| Formula | Symmetry | Case | experimental value | Theory | Remark | Result |
|---|---|---|---|---|---|---|
| orthorhombic LaSO | Cmce | +1.5% uniaxial deformation along [100], cell otherwise fixed | - | PBEsol | - | average electron effective mass 0.64 m_e |
| Hf3S5Se | - | nanosheet | - | RPBE | - | directionally averaged hole effective mass (harmonic mean) 0.266 m_e |
| orthorhombic Zr3Ta3Mo2Si4 | Amm2 | - | - | rSCAN | - | calculated Eg 0.0 eV |
| orthorhombic Mg2CdWSe6 | Imm2 | - | - | TPSS | doubtful: the gap is so narrow that the bands may be inverted | average electron effective mass 0.30 m_e |
| CoNi2Si6 | Immm | +1.5% biaxial strain in the (001) plane | - | PBE | doubtful: it includes the strain energy of another functional's geometry | strain energy per atom -2.219 meV/atom |
| monoclinic InAuH2O4 | Pm | - | - | PBE | - | average of the 7 shortest interatomic distances from the In site 2.278 angstrom |
| BaCdAsF | P4/nmm | +3% uniaxial strain along [001], other dimensions held | - | PBEsol | - | nearest-neighbor distance averaged over all atoms 2.713 angstrom; distance from barium to the closest atom in its first coordination shell 2.649 angstrom; longest Ba bond length in the first coordination shell 2.649 angstrom |
| berndtite (stannic sulfide) | P-3m1 | - | static permittivity = 17.8 (in the basal plane) | PBE+D3(BJ) | - | low-frequency dielectric constant 16 |